Simulation summary

According to DFT-HSE06, CuP₂ (copper diphosphide) [P2₁/c] (on the r2SCAN structure) has a theoretical least direct gap of 1.56 eV.

When Sc2Co (I4/mcm) is measured, the formation enthalpy is -80.09 kJ/mol, or -0.2767 eV/atom (powder, direct synthesis calorimetry). According to DFT-r2SCAN, Sc₂Co [I4/mcm] has an energy of formation of -0.13 eV per atom.

At the optB88-vdW level, schafarzikite (FeSb₂O₄) (remark: in its own antiferromagnetic order) shows a net moment of 0.00 μB per atom.

When SbF3 (Ama2) is measured, the volume is 16.76 Å³/atom (diffraction). According to vdW-DF3-opt2, SbF₃ (Swarts reagent) [Ama2] has a volume of 15.9 Å³ per atom.